Computed values

At the r2SCAN+rVV10 level, CuHg2GaSe4 (copper mercury gallium selenide) (I-42m, #121) shows a highest mode slope of 6.3 cm-1/GPa, a highest mode Gruneisen parameter of 1.69, a least Gruneisen parameter of modes from 50 cm-1 of -0.5 and a bulk modulus of 62 GPa.
At the DFT-r2SCAN level, Ca3Ir4Si4 (I-43m) shows a highest mode slope of 7.1 cm-1/GPa, a highest mode Gruneisen parameter of 2.19, a least Gruneisen parameter of modes from 50 cm-1 of 1.0 and a bulk modulus of 144 GPa.
According to DFT-r2SCAN, Ca3TaO6 (calcium tantalum oxide) (R-3, #148) has a highest mode slope of 5.3 cm-1/GPa, a highest mode Gruneisen parameter of 0.79, a least Gruneisen parameter of modes from 50 cm-1 of 0.2 and a bulk modulus of 110 GPa.
According to r2SCAN+rVV10, HoSI (Pmmn) has a highest mode slope of 5.2 cm-1/GPa, a highest mode Gruneisen parameter of 0.25, a least Gruneisen parameter of modes from 50 cm-1 of -0.07 and a bulk modulus of 16 GPa.
According to r2SCAN+rVV10, PrCoSi (praseodymium cobalt silicide) (P4/nmm, #129) has a highest mode slope of 3.4 cm-1/GPa, a highest mode Gruneisen parameter of 0.60, a least Gruneisen parameter of modes from 50 cm-1 of 0.3 and a bulk modulus of 63 GPa.
According to DFT-r2SCAN, BaAl4 intermetallic (I4/mmm, #139) has a highest mode slope of 9.1 cm-1/GPa, a highest mode Gruneisen parameter of 1.48, a least Gruneisen parameter of modes from 50 cm-1 of 0.9 and a bulk modulus of 54 GPa.
At the DFT-r2SCAN level, thortveitite-type Sc2Ge2O7 shows a highest mode slope of 5.4 cm-1/GPa, a highest mode Gruneisen parameter of 0.80, a least Gruneisen parameter of modes from 50 cm-1 of -1.7 and a bulk modulus of 152 GPa.
At the DFT-r2SCAN level, SrP3 (strontium phosphide) (C2/m, #12) shows a highest mode slope of 4.2 cm-1/GPa, a highest mode Gruneisen parameter of 0.47, a least Gruneisen parameter of modes from 50 cm-1 of 0.37 and a bulk modulus of 50 GPa.
At the DFT-r2SCAN level, SrIrGe3 (strontium iridium germanide) (I4mm, #107) shows a highest mode slope of 4.5 cm-1/GPa, a highest mode Gruneisen parameter of 1.83, a least Gruneisen parameter of modes from 50 cm-1 of 1.1 and a bulk modulus of 95 GPa.
According to DFT-r2SCAN, MnCo5Ga4 intermetallic (P4/mmm, #123) has a highest mode slope of 2.9 cm-1/GPa, a highest mode Gruneisen parameter of 1.69, a least Gruneisen parameter of modes from 50 cm-1 of 1.24 and a bulk modulus of 175 GPa.
At the r2SCAN+rVV10 level, La3ZnO (lanthanum zinc oxide) (Imma, #74) shows a highest mode slope of 10.2 cm-1/GPa, a highest mode Gruneisen parameter of 2.01, a least Gruneisen parameter of modes from 50 cm-1 of -0.4 and a bulk modulus of 68 GPa.
At the DFT-r2SCAN level, ordered Ga1.5Al0.5O3 (R-3, #148) shows a highest mode slope of 4.2 cm-1/GPa, a highest mode Gruneisen parameter of 1.35, a least Gruneisen parameter of modes from 50 cm-1 of 0.93 and a bulk modulus of 240 GPa.
According to DFT-r2SCAN, Gd3BiO7 (gadolinium bismuth oxide) (Cmcm, #63) has a highest mode slope of 5.8 cm-1/GPa, a highest mode Gruneisen parameter of 1.27, a least Gruneisen parameter of modes from 50 cm-1 of -0.2 and a bulk modulus of 153 GPa.
According to r2SCAN+U, calcite-type VBO3 (R-3c) has a highest mode slope of 4.1 cm-1/GPa, a highest mode Gruneisen parameter of 0.66, a least Gruneisen parameter of modes from 50 cm-1 of -0.42 and a bulk modulus of 198 GPa.
At the r2SCAN+rVV10 level, MoO3-II (P2_1/m, #11) shows a highest mode slope of -0.5 cm-1/GPa, a highest mode Gruneisen parameter of -0.02, a least Gruneisen parameter of modes from 50 cm-1 of -0.65 and a bulk modulus of 41 GPa.
According to DFT-r2SCAN, hR3-CaSi2 has a highest mode slope of 6.3 cm-1/GPa, a highest mode Gruneisen parameter of 0.99, a least Gruneisen parameter of modes from 50 cm-1 of 0.86 and a bulk modulus of 67 GPa.
At the DFT-r2SCAN level, Heusler Co2HfSn (Fm-3m) shows a highest mode slope of 2.2 cm-1/GPa, a highest mode Gruneisen parameter of 1.89, a least Gruneisen parameter of modes from 50 cm-1 of 1.82 and a bulk modulus of 171 GPa.
According to DFT-r2SCAN, Zr3NiO (zirconium nickel oxide) (Cmcm, #63) has a highest mode slope of 4.6 cm-1/GPa, a highest mode Gruneisen parameter of 1.77, a least Gruneisen parameter of modes from 50 cm-1 of 1.0 and a bulk modulus of 161 GPa.
At the r2SCAN+U level, double perovskite Ba2MnMoO6 (Fm-3m) shows a highest mode slope of 5.2 cm-1/GPa, a highest mode Gruneisen parameter of 0.90, a least Gruneisen parameter of modes from 50 cm-1 of -0.23 and a bulk modulus of 134 GPa.
In experiments on SnS2 (berndtite, P-3m1), the bulk modulus is 29 GPa (single crystal, linear P-V fit to 5 GPa, static compression). According to r2SCAN+rVV10, 4H-SnS2 has a highest mode slope of 4.0 cm-1/GPa, a highest mode Gruneisen parameter of 0.28, a least Gruneisen parameter of modes from 50 cm-1 of 0.1 and a bulk modulus of 25 GPa.
According to DFT-r2SCAN, MgCd2S3 (Imm2) has a highest mode slope of 9.4 cm-1/GPa, a highest mode Gruneisen parameter of 1.68, a least Gruneisen parameter of modes from 50 cm-1 of -1.7 and a bulk modulus of 60 GPa.
At the DFT-r2SCAN level, Sc3NiSi3 (scandium nickel silicide) (C2/m, #12) shows a highest mode slope of 5.8 cm-1/GPa, a highest mode Gruneisen parameter of 1.75, a least Gruneisen parameter of modes from 50 cm-1 of 0.8 and a bulk modulus of 118 GPa.
According to DFT-r2SCAN, Cu3SbSe4 (I-42m) has a highest mode slope of 4.6 cm-1/GPa, a highest mode Gruneisen parameter of 1.46, a least Gruneisen parameter of modes from 50 cm-1 of -1.9 and a bulk modulus of 66 GPa.
At the DFT-r2SCAN level, TiFe6Ge6 (titanium iron germanide) (P6/mmm, #191) shows a highest mode slope of 5.2 cm-1/GPa, a highest mode Gruneisen parameter of 2.18 and a bulk modulus of 141 GPa.
According to DFT-r2SCAN, double perovskite Sr2SmSbO6 has a highest mode slope of 6.4 cm-1/GPa, a highest mode Gruneisen parameter of 1.24, a least Gruneisen parameter of modes from 50 cm-1 of 0.2 and a bulk modulus of 141 GPa.
According to DFT-r2SCAN, Fe2Si (P-3m1) has a highest mode slope of 2.8 cm-1/GPa, a highest mode Gruneisen parameter of 1.75, a least Gruneisen parameter of modes from 50 cm-1 of 1.38 and a bulk modulus of 240 GPa.
At the DFT-r2SCAN level, ZrVP (zirconium vanadium phosphide) (Pnma, #62) shows a highest mode slope of 3.5 cm-1/GPa, a highest mode Gruneisen parameter of 1.66, a least Gruneisen parameter of modes from 50 cm-1 of 1.08 and a bulk modulus of 185 GPa.
At the DFT-r2SCAN level, Ba2BiSbO6 (R-3, #148) shows a highest mode slope of 7.3 cm-1/GPa, a highest mode Gruneisen parameter of 1.41, a least Gruneisen parameter of modes from 50 cm-1 of 0.52 and a bulk modulus of 132 GPa.
Experiment gives Mn (I-43m) a bulk modulus of 131 GPa (powder, X-ray diffraction in a diamond anvil cell to 42 GPa). At the DFT-r2SCAN level, Mn (I-43m, #217) shows a highest mode slope of 4.3 cm-1/GPa, a highest mode Gruneisen parameter of 0.93, a least Gruneisen parameter of modes from 50 cm-1 of 0.75 and a bulk modulus of 65 GPa.
According to r2SCAN+rVV10, ordered Rb0.5Li0.5Cl (Cmcm, #63) has a highest mode slope of 19.1 cm-1/GPa, a highest mode Gruneisen parameter of 1.08, a least Gruneisen parameter of modes from 50 cm-1 of 0.7 and a bulk modulus of 22 GPa.
At the DFT-r2SCAN level, BaSiO3 (R-3m, #166) shows a highest mode slope of 4.8 cm-1/GPa, a highest mode Gruneisen parameter of 0.88, a least Gruneisen parameter of modes from 50 cm-1 of 0.46 and a bulk modulus of 148 GPa.
At the DFT-r2SCAN level, Sc3Ni4Si4 (scandium nickel silicide) (Immm, #71) shows a highest mode slope of 3.6 cm-1/GPa, a highest mode Gruneisen parameter of 1.37, a least Gruneisen parameter of modes from 50 cm-1 of 1.3 and a bulk modulus of 151 GPa.